Lattice constant c: theory against experiment

BaMnF6 (R-3m)
- expt.: 7.09 Å (BaGeF6 type, X-ray powder diffraction)
- calculated, PBEsol: 7.002 Å

Ti3O (P-31c)
- expt.: 9.533 Å (298 K)
- expt.: 9.56 Å (diffraction)
- calculated, r²SCAN: 9.472 Å

Li3Al2 (R-3m)
- expt.: 14.18 Å (powder X-ray diffraction)
- expt.: 14.259 Å
- calculated, r²SCAN: 14.12 Å
- calculated, HSE06: 14.07 Å
- calculated, PBE0: 14.17 Å

anti-ThCr2Si2-type Ce2BiO2 (I4/mmm)
- expt.: 13.74 Å (powder)
- calculated, PBE: 13.14 Å

Ta3B2 (P4/mbm)
- expt.: 3.286 Å (tetragonal, U3Si2 type)
- calculated, r²SCAN: 3.288 Å
- calculated, PBE: 3.299 Å
- calculated, PBEsol: 3.269 Å

ilmenite-type CdSnO3
- expt.: 14.968 Å (ilmenite)
- calculated, HSE06: 15.07 Å
- calculated, PBEsol: 14.99 Å
- calculated, LDA: 14.73 Å

Er2O2Se (P-3m1)
- expt.: 6.743 Å (diffraction)
- calculated, PBEsol: 6.813 Å

DyRuAsO (P4/nmm)
- expt.: 8.05 Å
- expt.: 8.033 Å (295 K, diffraction)
- calculated, PBEsol: 8.004 Å

BaPd2Sb2 (I4/mmm)
- expt.: 10.772 Å (ThCr2Si2 type)
- calculated, r²SCAN: 11.13 Å

alpha-WB (I41/amd)
- expt.: 16.92 Å (α-MoB type, tetragonal)
- calculated, PBE0: 16.86 Å
- calculated, PBEsol: 16.86 Å
- calculated, r²SCAN: 16.9 Å

BaFe2P2 (I4/mmm)
- expt.: 12.422 Å (single crystal, single-crystal X-ray diffraction)
- calculated, PBEsol: 12.07 Å

Zn2InFeO5 (P63/mmc)
- expt.: 22.57 Å ((1,2)-type)
- calculated, PBE+U: 22.85 Å

Sm2BiO2 (I4/mmm)
- expt.: 13.51 Å (powder)
- calculated, PBEsol: 13.79 Å

LaPd2Al2 (P4/nmm)
- expt.: 9.915 Å (tetragonal CaBe2Ge2 type, powder X-ray diffraction)
- calculated, r²SCAN: 10.03 Å
- calculated, PBEsol: 9.967 Å

Ga3PO7 (R3m)
- expt.: 6.757 Å (single crystal, 293 K, single-crystal XRD)
- expt.: 6.727 Å (trigonal)
- calculated, LDA: 6.702 Å
- calculated, PBEsol: 6.758 Å
- calculated, r²SCAN: 6.739 Å

Zr3AlC2 MAX phase (P63/mmc)
- expt.: 19.951 Å
- expt.: 20.011 Å (312 MAX phase, ceramic, XRD)
- expt.: 19.947 Å (powder XRD)
- calculated, PBE: 19.95 Å
- calculated, r²SCAN: 19.93 Å
- calculated, PBEsol: 19.78 Å